DFT results

r2SCAN predicts that RhIr3 (Pm-3m, no. 221) has a V/N of 14.1 Å³ per atom.
r²SCAN+rVV10 gives YAuBi (F-43m, no. 216) a V/N of 27.0 Å³ per atom.
r²SCAN+rVV10 gives NaPd3H2 (Cmmm, no. 65) a V/N of 11.2 Å³ per atom.
r2SCAN predicts that ScVGe (I4/mmm, no. 139) has a V/N of 17.0 Å³ per atom.
r²SCAN+rVV10 predicts that Cs3B2C6 (R-3m) has a V/N of 32.9 Å³ per atom.
r2SCAN gives MgAuIn (P-62m, no. 189) a V/N of 20.1 Å³ per atom.
r2SCAN gives ScRhGe (Pnma) a V/N of 16.6 Å³ per atom.
HSE06 predicts that In2Ge3Te3O18 (P321) has a V/N of 11.8 Å³ per atom.
PBEsol gives Pt3Cu2Ga (P63/mcm, no. 193) a V/N of 13.8 Å³ per atom.
r2SCAN predicts that LiCdAlF6 (P-31c) has a V/N of 11.3 Å³ per atom.
r2SCAN predicts that AcPdSi (I41md, no. 109) has a V/N of 24.1 Å³ per atom.
r2SCAN gives Li3ZnGaS4 (Pc, no. 7) a V/N of 18.2 Å³ per atom.
r2SCAN gives PbTiO4 (P21/c, no. 14) a V/N of 12.1 Å³ per atom.
PBE gives La2ThN3 (P-3m1, no. 164) a V/N of 18.2 Å³ per atom.
r2SCAN predicts that ordered Ta0.8Nb0.2C (R-3m, no. 166) has a V/N of 11.1 Å³ per atom.
r2SCAN gives Gd5Ni2 (C2/c, no. 15) a V/N of 26.2 Å³ per atom.
r²SCAN+rVV10 gives PbCuI3 (P63mc, no. 186) a V/N of 35.4 Å³ per atom.
r2SCAN gives Na4ZnO3 (C2/m, no. 12) a V/N of 13.9 Å³ per atom.
r2SCAN predicts that Sr3H2(BH4)2F2 (P-1, no. 2) has a V/N of 11.0 Å³ per atom.
r²SCAN+rVV10 predicts that LiBiF6 (R-3, no. 148) has a V/N of 12.6 Å³ per atom. In the lab, LiBiF6 (R-3) shows a volume of 13.55 Å³/atom (diffraction).
PBE predicts that LiNi2P2 (I4/mmm, no. 139) has a V/N of 13.1 Å³ per atom. Measurements on LiNi2P2 (I4/mmm) find a volume of 13.04 Å³/atom (diffraction).
r2SCAN predicts that Sc2MgZrSb4 (I4/mmm, no. 139) has a V/N of 25.7 Å³ per atom.
r2SCAN predicts that Ba2BiSbO6 (R-3, no. 148) has a V/N of 15.7 Å³ per atom. In the lab, Ba2BiSbO6 (R-3) shows a volume of 15.66 Å³/atom (diffraction).
r²SCAN+rVV10 gives Ca2ZnN2 (I4/mmm, no. 139) a V/N of 15.8 Å³ per atom. Experiment gives it a volume of 16.26 Å³/atom (diffraction).
r2SCAN gives Hf3WC4 (Cmmm) a V/N of 11.8 Å³ per atom.
r2SCAN predicts that CsRh2Sb2 (I4/mmm, no. 139) has a V/N of 28.1 Å³ per atom.
PBEsol predicts that Mg2MnNi2 (I4/mmm, no. 139) has a V/N of 14.4 Å³ per atom.
r2SCAN predicts that HfV2Ga4 (I4/mmm) has a V/N of 15.3 Å³ per atom.
r2SCAN predicts that NaMgIrH6 (F-43m, no. 216) has a V/N of 8.8 Å³ per atom.
r2SCAN gives NiZrS2 (P2/m, no. 10) a V/N of 17.0 Å³ per atom.
PBEsol gives LuPa9 (P4/nmm, no. 129) a V/N of 23.9 Å³ per atom.
r²SCAN+rVV10 predicts that witherite (BaCO3) (Pnma) has a V/N of 14.9 Å³ per atom. Measurements on it find a volume of 15.22 Å³/atom (diffraction).